Simulation summary

According to DFT (r2SCAN), manganese silicide (MnSi2) (space group P4/mmm, tetragonal) (nonmagnetic calculation) has a calculated density of 4.82 g/cm3, an E_coh per atom of 4.35 eV atom⁻¹ and a DOS(E_F) of 0.895 per eV per atom. Measurements on MnSi2 (tetragonal) find a density of 5.24 g/cm³. At the DFT (r2SCAN) level, Zr2GeAs3 (space group P-4m2, tetragonal) shows a shear modulus G of 51 GPa and a Young's modulus of 132 GPa. According to RPBE, the (0001) surface plane of Ba-Ga compound BaGa (space group R-3m, rhombohedral) has a DFT-RPBE adsorption energy E_ads of H of -0.53 eV, a DFT-RPBE adsorption energy E_ads of O of -1.87 eV and a RPBE adsorption energy difference E_ads(H) − E_ads(O) of 1.34 eV. According to DFT (r2SCAN), the Ga interstitial (Ga_i) in rock-salt CdS (space group Fm-3m, cubic) has a ΔV on adding one Ga atom of 35.3 Å³ and a M_tot(host cell + one Ga atom) − M_tot(host cell) of 0.00 μB. At the DFT (r2SCAN) level, the Hf-Nb-Mo compound HfNb2Mo (space group Immm, orthorhombic) shows a V/N of 18.2 Å3/atom. At the DFT (r2SCAN) level, iridium nickel silicide (Ir2NiSi) (space group I4/mcm, tetragonal) shows a maximum local moment m_max of 0.40 μB, a saturation magnetization of 0.12 T, a magnitude of the spin polarisation of the Fermi-level density of states of 16 % and an energetic preference for ferromagnetism over the lowest-lying alternative ordering of 6 meV per magnetic atom. At the r²SCAN+rVV10 level, the Ca-Ni compound CaNi (space group R-3m, rhombohedral) shows an E_form of -0.08 eV atom⁻¹. According to DFT (r2SCAN), the (221) surface plane of tantalum gallium boride (Ta4GaB) (space group P4/nbm, tetragonal) has a surface formation energy of 3.04 J/m². According to DFT (r2SCAN), Ba3ScN3 (space group P63/m) has a V/N of 24.8 Å3/atom. At the DFT (r2SCAN) level, the (101) surface of YNiGa (space group Pnma) (no spin) shows a surface formation energy of 1.15 J/m². At the the study of a defect (r²SCAN, against HSE06's band edges) level, Si-site Ru (Ru_Si) in Zn2SiO4 (space group Pbca, orthorhombic) shows a defect formation enthalpy at mid-gap E_F under the growth conditions most favourable to the defect of 2.47 eV. At the DFT (r2SCAN) level, potassium zirconium oxide (K2ZrO3) (space group Pnma, orthorhombic) shows a self-trapped electron level depth of 1.01 eV, an electron self-trapping energy of 0.02 eV and a small electron polaron binding energy on a metal or metalloid site of 0.02 eV. According to hybrid DFT (HSE06), yttrium oxide (Y2O3) (space group R-3, rhombohedral) has a V/N of 14.9 Å3/atom. When Y2O3 (Ia-3) is measured, the volume is 14.87 Å³/atom (diffraction). At the DFT (r2SCAN) level, L12 GaPt3 (space group Pm-3m, cubic) shows a calculated density of 18.23 g/cm3, a signed distance to the hull of all other phases (positive above) of 21 meV per atom, an E_coh per atom of 5.43 eV atom⁻¹ and a DOS(E_F) of 0.68 per eV per atom. At the r²SCAN+U level, a neutral W vacancy in NiWO4 (space group P2/c) shows a change in net spin moment caused by a single vacancy of 0.00 μB. According to DFT (PBEsol), the (001) surface plane of tantalum boride (Ta3B2) (space group P4/mbm, tetragonal) has a surface formation energy of 3.92 J/m².